Calculated properties

| Compound | Symmetry | Case | experimental value | Method | Remark | Result |
|---|---|---|---|---|---|---|
| CdS | Pmmn | (010) surface, 19.1 Å film | CdS (P63mc): ionisation energy 7.21 eV | SCAN | - | IP 6.16 eV |
| (101̄0) RhZn₂Al₆ surface | P6̄2m, No. 189 | 6.1 Å thick | - | DFT-PBEsol | - | WF 4.48 eV |
| kesterite Cu₂ZnGeTe₄ | - | - | - | HISS | doubtful | computed maximum bandgap in the neighbourhood of the Fermi energy 1.036 eV |
| Heusler MnPd₂Sn | - | - | ordered moment 4.23 μB (for Mn, magnetic and neutron diffraction study) | optPBE-vdW | - | density of electronic states g(E) within roughly 0.4 eV on either side of the Fermi level 0.501 states/eV per atom; spin polarization P close to the Fermi level -23.39 %; maximum local spin moment 3.860 μB |
| GaAl₃N₂As₂ | P3m1, No. 156 | Ge dopant on an As site (GeAs) (next to 4 Al), on 1 of 8 sublattice sites | - | hybrid DFT (HSE06) | doubtful: it includes the strain energy of another functional's geometry | substitutional energy 1.57 eV |
| Ti3VC2N2 | C2/m | (010) surface, 4.5 Å film | - | PET-OMat-S (machine-learned potential) | - | surface energy γ 2.89 J/m² |
| Sb4Se4TeS | C2/m | - | - | PET-MAD-S 1.6+D3(BJ) (machine-learned potential) | - | Hill shear modulus 20.61 GPa; Young's modulus (Voigt–Reuss–Hill average) 52.22 GPa; largest normal-mode wavenumber at the simulation cell's Brillouin-zone center 212.2 1/cm; excess enthalpy over a mechanical mixture of R3̄m Sb₂Se₂Te and R3̄m Sb₂Se₂S 20.97 meV per atom; Poisson's ratio (Voigt–Reuss–Hill average) 0.267 |
| NaLi2MoF6 | R-3 | O substituting for F, 1 in 24 | - | DFT (r2SCAN) | doubtful | computed maximum bandgap in the neighbourhood of the Fermi energy 0.878 eV |
| MgSc2Au4In | - | (11-20) film, about 12 Å thick ({110} on the underlying cubic axes), with Ga for the outermost In | - | hybrid DFT (HSE06) | - | computed E_gap 0.00 eV |
| (010) Ti₄Fe₂As₃ surface | Amm2, No. 38 | 16.6 Å thick | - | DFT-PBEsol | - | surface energy γ 2.28 J/m² |
| (101̄0) ScMoO₂ surface | R3̄m, No. 166 | 4.4 Å thick | - | hybrid DFT (HSE06) | doubtful: it includes the strain energy of another functional's geometry | surface energy γ 1.03 J/m² |
| (001) PtNi₂ surface | I4₁/amd, No. 141 | 11.0 Å thick | - | hybrid DFT (HSE06) | - | magnetic moment per atom 0.75 μ_B/atom |
| (112̄0) Sc₄IrCoNi₂ surface | R3̄m, No. 166 | 11.1 Å thick | - | BLYP | doubtful: it includes the strain energy of another functional's geometry | surface energy γ 1.23 J/m² |
| In₂Sb₂Se₃Te₃ | C2/m, No. 12 | two-dimensional (2D) nanosheet, thickness 1 layer | - | r2SCAN+D3(BJ) | - | average nearest-neighbor distance 2.823 Å; thickness between the outermost atoms 7.044 Å; unit-cell edge length a 4.132 Å; cell length b 7.087 Å |
| In₇GaSe₅S₃ | Pm, No. 6 | two-dimensional (2D) nanosheet, 2 monolayers | - | r2SCAN+D3(BJ) | - | electron effective mass m* 0.20 m0 |
| (100) NaLi₂CrO₄ surface | I4̄2m, No. 121 | 10.0 Å thick | - | hybrid DFT (HSE06) | - | E_vac − E_CBM 4.16 eV |
| Pb2HgS3 | C2/m | (001) surface, 12.0 Å film | - | DFT-PBEsol | - | E_vac − E_CBM 3.95 eV |
| (112̄0) RbK₂I₃ surface | P3̄m1, No. 164 | 12.6 Å thick | - | hybrid DFT (HSE06) | - | E_vac − E_CBM 1.59 eV |
| (100) GaB₂P₃ surface | Imm2, No. 44 | 6.7 Å thick | - | N12 | - | E_vac − E_CBM 4.55 eV |
| SnGe3 | Imm2 | - | - | MACE-MPA-0 (machine-learned potential) | - | average volume per atom 26.3 Å3/atom |
| CrRh₃ | P6₃/mmc, No. 194 | - | - | mBEEF | doubtful: it includes the strain energy of another functional's geometry | enthalpy of formation -0.12 eV per atom |
| BiIO4 | Pca21 | Se substituting for O (site 2 of 4), 1 in 16 | undoped BiIO4 (Pca21): optical gap 3.27 eV (indirect, hydrothermal photocatalyst powder, UV-vis diffuse reflectance Tauc) | HSE06+D3(BJ) | - | computed maximum bandgap in the neighbourhood of the Fermi energy 2.808 eV; computed gap between the highest occupied and lowest unoccupied levels 2.808 eV |
| beta-copper monoiodide | P3̄m1, No. 164 | two-dimensional (2D) nanosheet, thickness 1 layer | CuI (F-43m): ionisation energy 6 eV (photoemission threshold) | r2SCAN+D3(BJ) | - | IP 4.92 eV |
| Sn₄PtS₃Se₇ | Cm, No. 8 | two-dimensional (2D) nanosheet, thickness 1 layer | - | rev-vdW-DF2 | - | electron effective mass m* 0.44 m0 |
| GaAl6P7 | R3 | - | - | DD-PBE0 | - | computed maximum bandgap in the neighbourhood of the Fermi energy 2.218 eV; computed gap between the highest occupied and lowest unoccupied levels 2.218 eV |
| MgIrCoAl | F4̄3m, No. 216 | Zn dopant on a Co site (ZnCo), on 1 of 8 sublattice sites | - | DFT (r2SCAN) | - | unit-cell edge length a 5.975 Å; ⟨dNN⟩ (dopant site, 8-fold coordination) 2.660 Å; relative change in volume per atom 1.552 % |
| Ta₃Ag₂ | I4/mmm, No. 139 | - | - | EAM (force field) | doubtful: it relaxed to a cell whose proportions differ from the given one's by over 8% | average volume per atom 18.3 Å3/atom |
| (010) Hg₂Zn₂S₃Se surface | Cm, No. 8 | 8.0 Å thick | - | hybrid DFT (HSE06) | - | IP 6.44 eV |
| (101) V₅Pt₄Ni surface | P4/mmm, No. 123 | 7.9 Å thick | - | DFT (r2SCAN) | - | average nearest-neighbor distance 2.514 Å; slab thickness d between the centres of the outermost atoms 7.432 Å; min. internuclear distance 2.288 Å |
| Ru7Ir5 | P3m1 | - | - | r2SCAN-L | - | density of electronic states g(E) within roughly 0.4 eV on either side of the Fermi level 0.902 states/eV per atom |
| Sr₂AgSbO₆ | I4/m, No. 87 | - | - | DFT-PBEsol | - | largest normal-mode wavenumber at the simulation cell's Brillouin-zone center 671.6 1/cm |
| Ga₃AlN₂As₂ | Cm, No. 8 | - | - | DFT-PBEsol | - | computed E_gap 0.00 eV |